PET-MAD-S 1.6 (machine-learned potential) gives Ga6P2AsSb3 (P3m1) (+2% biaxial strain in the (0001) plane) a volume of 26 Å³ per atom. HSE06 predicts that NaAgI6 (P-1, triclinic) ((001) biaxial strain, ε = +0.75%) has a calculated smallest direct gap of 0.884 eV, an energy relative to the unstrained cell of 0.181 meV/atom and a mean in-plane stress, positive in tension of 0.083 GPa. PBEsol predicts that Li2HgGeS3Se (P1, triclinic) (P1-type order, 50% pairs of dissimilar atoms) (remark: doubtful) has a hole mass (harmonic mean over directions) of 0.510 m_e. r²SCAN+D3(BJ) gives TiVSn2S8 (P2/m) (+2% biaxial strain in the (001) plane, other dimensions held) a mean distance to the nearest neighbour of 2.451 Å, a shortest distance from S to its first shell of neighbours of 2.412 Å and a longest distance from S to its first shell of neighbours of 2.577 Å. HSE06 gives NiGe (P63/mmc) a calculated band gap of 0.0 eV. HISS predicts that CsVCl6 (F-43m, cubic) (remark: without LO-TO splitting) has a highest zone-center phonon of 369 cm⁻¹. r2SCAN gives SbBSe (R-3m, rhombohedral) (remark: doubtful: it includes the strain energy of another functional's geometry) a formation energy of 0.5 eV per atom. HSE06 gives Cs2ThCl6 (Fm-3m, cubic) a density of 3.535 g/cm³, a mean distance to the nearest neighbour of 2.947 Å, a lattice constant a of 11.01 Å and a mean distance from the Cl site to its first shell of neighbours of 2.677 Å. r2SCAN gives InGaMgO4 (R3m, rhombohedral) ((0001) biaxial strain, ε = +0.8%) (remark: doubtful) a hole mass (harmonic mean over directions) of 2.545 m_e. PBEsol predicts that WCo8 (I4/mmm, tetragonal) has a volume of 11 Å³ per atom. r2SCAN predicts that Pb2Sn3O8 (C2/m, monoclinic) has an elastic Debye temperature of 280.2 K. SevenNet-l3i5 (machine-learned potential) gives Cd2SnS3 (Immm, orthorhombic) a formation energy of -0.5 eV per atom. PET-MAD-S 1.6 (machine-learned potential) predicts that Ba2TlSbO6 (Fm-3m, cubic) has a volume of 15 Å³ per atom. r2SCAN gives MgIn2AlSn2 (Ibam, orthorhombic) a formation energy of 0.0 eV per atom. rVV10 gives ruthenocene (C10H10Ru) ([100]–[001] shear strain: +1.5%) a hole mass (harmonic mean over directions) of 4.319 m_e, an energy relative to the unstrained cell of 0.064 meV/atom and a shear stress of 0.160 GPa. PET-MAD-S 1.6 (machine-learned potential) predicts that Mg8Pt4Pd2ZnIn (P2/m) has a volume of 16 Å³ per atom. PBEsol gives Fe8Cd (I4/mmm) a density of states within about 0.2 eV of the Fermi level of 0.889 states/eV per atom, a spin polarisation near the Fermi level of -2.16 % and a largest spin moment on one atom of 2.387 μB. r2SCAN predicts that In3Ga3PAs5 (R3, rhombohedral) (-1% [0001] uniaxial strain) has a mean transverse strain of 0.221 %. MACE-MPA-0 (machine-learned potential) predicts that BaCa2Sn (Cmcm, orthorhombic) (remark: doubtful: it relaxed to a cell whose proportions differ from the given one's by over 8%) has a lowest optical phonon at the zone centre (negative if imaginary) of 44.61 cm⁻¹. As measured, unstrained Cu2MnSnS4 (stannite, I-42m) has a = 5.49, c = 10.72 Å (300 K). As measured, unstrained Cu2MnSnS4 (tetragonal, I-42m) has a density of 4.32 g/cm³ (X-ray density). PBEsol gives stannite-type copper manganese tin sulfide (+0.5% [001] uniaxial strain) a lattice constant a of 5.408 Å, a lattice constant c of 10.74 Å, a density of 4.537 g/cm³, a mean distance to the nearest neighbour of 2.307 Å, a shortest distance from Cu to its first shell of neighbours of 2.275 Å and a longest distance from Cu to its first shell of neighbours of 2.275 Å. In the lab, unstrained MoS2 (2H, P63/mmc) shows a hole mass of 0.8 m_e (in the basal plane, 20 K, ARPES). r²SCAN+D3(BJ) gives 3R-MoS2 (R3m) (+6.75% shear strain between [11-20] and [0001]) a hole mass (harmonic mean over directions) of 0.703 m_e, an energy relative to the unstrained cell of 4.413 meV/atom and a shear stress of 1.134 GPa. MS-PBEl gives FePbGe (Ima2, orthorhombic) a density of states within about 0.4 eV of the Fermi level of 0.687 states/eV per atom, a spin polarisation near the Fermi level of -31.73 % and a largest spin moment on one atom of 2.574 μB. r2SCAN predicts that CsPuCO5 (P6_3/mmc, hexagonal) has a bulk modulus of 34 GPa. LDA gives V10MnCuSi4 (I-42m, tetragonal) a density of states within about 0.4 eV of the Fermi level of 0.765 states/eV per atom.